When SbGa₃N₂As₂ (space group Cm) (P = 3 GPa) is calculated with r2SCAN, the volume is 17.7 Å³ per atom.
We ran PBEsol on fcc Ir (space group Fm-3m) (-1.5% biaxial strain in the (110) plane) and found that its volume is 13.8 Å³ per atom. In the lab, unstrained Ir (Fm-3m) shows a volume of 14.15 Å³/atom (diffraction).
We ran rVV10 on VW₂Se₄Te₂ (space group P3m1) and found that its volume is 23.5 Å³ per atom.
We ran PET-MAD-S 1.6 (machine-learned potential) on Ti₂TaAl₃ (space group Cmmm) (-2.4% strain applied along the [100] axis) and found that its volume is 16.2 Å³ per atom.